{"formula": "Tl2HgSnTe4", "sg": "I-42m", "case": "(100) surface", "xc": "r2SCAN+rVV10", "ionization potential (IP) [eV]": 5.36}
{"formula": "La3LuSe6", "sg": "Pnnm", "case": "(010) surface", "xc": "r2SCAN", "ionization potential (IP) [eV]": 4.22}
{"formula": "germanium monosulfide (GeS)", "sg": "Cmcm, #63", "case": "(010) facet", "xc": "r2SCAN+rVV10", "ionization potential (IP) [eV]": 5.10, "measured": "GeS (orthorhombic (GeS-type, Pnma)): ionisation energy = 5.7 eV (photoemission)"}
{"formula": "CuRbSe4(001)", "sg": "P212121, #19", "xc": "r2SCAN+rVV10", "ionization potential (IP) [eV]": 4.10}
{"formula": "chalcopyrite cadmium silicon arsenide(110)", "sg": "I-42d, #122", "xc": "r2SCAN+rVV10", "ionization potential (IP) [eV]": 5.45}
{"formula": "MgCuAs", "sg": "Pnma", "case": "(410) surface", "xc": "r2SCAN", "ionization potential (IP) [eV]": 4.46}
{"formula": "Bi2GeO5(310)", "sg": "Cmc21, #36", "xc": "r2SCAN+rVV10", "ionization potential (IP) [eV]": 6.41}
{"formula": "Cd4CsAs3(001)", "sg": "P4/mmm, #123", "xc": "r2SCAN+rVV10", "ionization potential (IP) [eV]": 2.08}
{"formula": "Zn3LuN3(10-10)", "sg": "P63/mmc, #194", "xc": "r2SCAN", "ionization potential (IP) [eV]": 3.99}
{"formula": "AgPtPS2", "sg": "Cmc21", "case": "(010) surface", "xc": "r2SCAN", "ionization potential (IP) [eV]": 4.20}
{"formula": "lanthanum dititanate (La2Ti2O7)", "sg": "Cmc21, #36", "case": "(010) facet", "xc": "r2SCAN", "ionization potential (IP) [eV]": 6.76}
{"formula": "Ba3P4(100)", "sg": "Fdd2, #43", "xc": "r2SCAN+rVV10", "ionization potential (IP) [eV]": 2.73}